Task: estimate the hybrid DFT (HSE06) result for a Pb$_{2}$SnSe$_{3}$(100) slab in #139 (film thickness 4.3 Å).
Answer: computed E$_{g}$ (direct) 1.988 eV
Experiment gives Pb2SnSe3 (alloy, Fm-3m) a band gap of 0.1 eV (film, doped, 2 K, infrared Landau-level magneto-spectroscopy).

Q: What does DFT (PBEsol) give for Au5CuSn6 in C2/m?
A: The density of states within about 0.4 eV of the Fermi energy is 0.385 states/eV per atom.

Task: estimate the r2SCAN+D3(BJ) result for a sheet of InGaSe2 in P-3m1 (2 layers) (remark: doubtful).
Answer: conduction band minimum below the vacuum level 4.64 eV

Q: What does DFT-LDA give for an orthorhombic TiNiSi(100) slab in #62 (film thickness 6.2 Å)?
A: The electron work function is 4.69 eV.

Task: estimate the RPBE result for SnSiGe$_{4}$N$_{8}$ in #6 (remark: doubtful).
Answer: hole effective mass m$_{h}$* harmonically averaged over directions 4.316 m_0

Task: estimate the LDA (VWN) result for a freestanding sheet of TaMoS$_{4}$ in #59 (thickness of 2 layers).
Answer: density of states within about 0.2 eV of the Fermi energy 0.453 states/eV per atom

Q: What does GLLB-SC give for GeSe$_{2}$ in #43?
A: The computed E$_{g}$ is 2.76 eV.
When GeSe2 (amorphous) is measured, the optical gap is 2.24 eV (298 K, approximate).

Task: estimate the DFT (PBEsol) result for the neutral Li interstitial in GeSiO$_{2}$S$_{2}$ in #5 (cell size N$_{atoms}$ = 24).
Answer: maximum host-atom displacement 0.286 Å